Simulation summary

According to HLE16, AgBa₂P (R-3m) has an electron effective mass m* of 0.51 m_e. In the lab, SnPdZr (F-43m) shows a volume of 21.05 Å³/atom (diffraction). At the PBEsol level, SnPdZr (F-43m) (remark: doubtful: two programs disagree under PBEsol) shows a mean atomic volume of 21 Å³/atom. At the SevenNet-0+D3(BJ) (machine-learned potential) level, ordered KLaS₀.₅Se₁.₅ (P3m1) shows an elastic stiffness c44 of 18.28 GPa, a Poisson's ratio (Voigt–Reuss–Hill average) of 0.290, a longitudinal acoustic velocity (polycrystalline average) of 3.806 km s⁻¹, a vt (polycrystal) of 2.070 km s⁻¹ and a Debye temperature from elastic constants of 219.5 K. At the CAM-B3LYP level, RuPbTeO₆ (P312) (pressurized to 5 GPa) shows a calculated bandgap of 5.1 eV. At the PET-OMat-S+D3(BJ) (machine-learned potential) level, Ga3Al3TeSe2S3 (P31m) (-2% biaxial strain in the (0001) plane) shows a wavenumber of the lowest-lying optical phonon at the Brillouin zone centre (negative if imaginary) of 63.49 cm^-1. According to r2SCAN, Pd₂NiFeP₂ (P-4m2) has a lattice constant a of 3.587 Å, a c lattice constant of 5.853 Å, a calculated density of 8.585 g cm⁻³, a ⟨dNN⟩ of 2.250 Å and an average distance between Ni and its 4 nearest neighbours of 2.216 Å. At the PET-MAD-S 1.6 (machine-learned potential) level, MgAg₂I₄ (P-42m) shows a mean atomic volume of 38 Å³/atom. According to PBEsol, ordered ZnSn₀.₅Ge₀.₅N₂ (I-4) (remark: doubtful) has a direction-averaged optical dielectric constant of 7.427, an isotropic average of the lattice thermal conductivity tensor at 300 K of 44.25 W m-1 K-1, a κph(300 K) perpendicular to the c axis of 43.13 W m-1 K-1, a phonon thermal conductivity along the c-axis at 300 K of 46.48 W m-1 K-1, a directionally averaged lattice thermal conductivity at 300 K without isotope scattering of 48.16 W m-1 K-1 and a long-wavelength refractive index n∞ averaged over polarisation directions of 2.725. At the PBEsol level, K2NiCl4 (P4/mmm) (remark: doubtful) shows a hole effective mass (harmonic mean over directions) of 5.204 m_e. According to r2SCAN+D3(BJ), thiophosphoryl fluoride (Pmn2₁) (remark: without LO-TO splitting) has a highest phonon wavenumber at q = 0 (without LO–TO splitting) of 952 cm^-1. When SrTiO3 (Pm-3m) is measured, the volume is 11.85 Å³/atom (diffraction). At the rigid-ion Morse (force field) level, cubic perovskite strontium titanate shows a mean atomic volume of 12 Å³/atom. At the r2SCAN level, TiAlH6 (R-3) (remark: doubtful: it relaxed to a cell whose proportions differ from the given one's by over 8%) shows an elastic stiffness c33 of 129.6 GPa, an elastic stiffness c44 of 43.33 GPa, a Poisson's ratio (Voigt–Reuss–Hill average) of 0.227, a longitudinal acoustic velocity (polycrystalline average) of 5.816 km s⁻¹, a vt (polycrystal) of 3.455 km s⁻¹ and a Debye temperature from elastic constants of 564.5 K. At the HSE03 level, SnHfV2S8 (P2/m) shows a maximum local spin moment of 1.240 Bohr magnetons. According to PBEsol, Pb7Se2Te5 (C2/m) has a lattice constant a of 14.89 Å, a length of lattice vector b of 4.487 Å, a c lattice constant of 13.45 Å, a calculated density of 8.342 g cm⁻³, a ⟨dNN⟩ of 3.126 Å and a β angle of the conventional unit cell of 95.92 degrees. According to PBEsol, LaIrNi (P-6m2) has a bulk modulus B of 125 GPa. According to PBEsol, rock-salt lithium fluoride (under biaxial strain of -0.8% in the (110) plane) has an E(ε) − E(0) of 0.890 meV atom⁻¹ and a mean in-plane stress σ∥ (positive = tensile) of -1.394 GPa. At the PBEsol level, Bi₂In₃ScO₄ (Amm2) shows a mean atomic volume of 18 Å³/atom. According to PBEsol, Nb3Sb (Pm-3n) (at 2 GPa) has a bulk modulus B of 197 GPa. At the LDA level, Mn4Al4Si3Ge (I4mm) (remark: doubtful: it includes the strain energy of another functional's geometry) shows a ΔHf of -0.3 eV/atom. Experimentally, Si0.5Ge0.5 (alloy, amorphous) has an optical gap of 1.45 eV (film, hydrogenated a-Si,Ge:H, about 50 at.% Ge, glow discharge, Tauc plot). According to AM05, ordered Si₀.₅Ge₀.₅ (P2₁) (ε_[100] = -3%, uniaxial) has a calculated bandgap of 0.7 eV. According to r2SCAN, Ag₂CuC₃N₃S₃ (Cm) (under biaxial strain of +3.6% in the (001) plane) has a static k value of 7. At the r2SCAN level, YAu2Zn3 (P6/mmm) shows a calculated bandgap of 0.0 eV. At the PBEsol level, V₃TiC₄ (Pm-3m) shows a mean atomic volume of 9 Å³/atom. At the LDA level, In₂YKCl₆ (R3) (remark: doubtful: it relaxed to a cell whose proportions differ from the given one's by over 8%) shows a mean atomic volume of 29 Å³/atom. According to PET-MAD-S 1.6 (machine-learned potential), PtAg₅Y₂P₂ (Fmm2) has a ΔHf of -0.5 eV/atom. According to MACE-MPA-0 (machine-learned potential), Ti6In2O (P-3m1) (remark: doubtful: the cell is unstable against strain in DFT) has an elastic stiffness c44 of 61.08 GPa, a Poisson's ratio (Voigt–Reuss–Hill average) of 0.299, a longitudinal acoustic velocity (polycrystalline average) of 5.779 km s⁻¹, a vt (polycrystal) of 3.092 km s⁻¹ and a Debye temperature from elastic constants of 405.0 K. Experimentally, Se (phase not stated) has a density of 4.81 g/cm³ (printed as specific gravity). At the r2SCAN+D3(BJ) level, Se (P42/mnm) shows a calculated density of 4.748 g cm⁻³, a ⟨dNN⟩ of 2.172 Å, a lattice constant a of 5.855 Å and an average distance from the Se site to the atoms in its nearest-neighbour shell of 2.172 Å. At the LDA level, SnGe₅Se₅Te (P3m1) shows a mean atomic volume of 23 Å³/atom. When SiO2 (P3221) is measured, the volume is 12.56 Å³/atom (diffraction). At the LDA level, α-quartz SiO2 (P3221) shows a mean atomic volume of 12 Å³/atom. According to r2SCAN, Nb2Al (Fmmm) has a mean atomic volume of 17 Å³/atom. According to r2SCAN, Mo2SnPb3 (Fmm2) has an average distance between Pb and its 15 nearest neighbours of 3.367 Å. Experiment gives unstrained CoPt3 (L1_2 ordered, Pm-3m) an ordered moment of 1.64 μB (for Co, bulk, chemically ordered, polarized neutron scattering). According to PBEsol, CoPt3 (C2/m) (+1.2% biaxial strain in the (001) plane) has a density of electronic states g(E) within roughly 0.2 eV on either side of the Fermi level of 1.167 states/eV per atom, a ⟨vF⟩ of 3.340 10⁵ m/s, a spin polarization ratio near the Fermi energy of -30.14 %, a maximum local spin moment of 2.038 Bohr magnetons, an E(ε) − E(0) of 4.940 meV atom⁻¹ and a mean in-plane stress σ∥ (positive = tensile) of 4.494 GPa.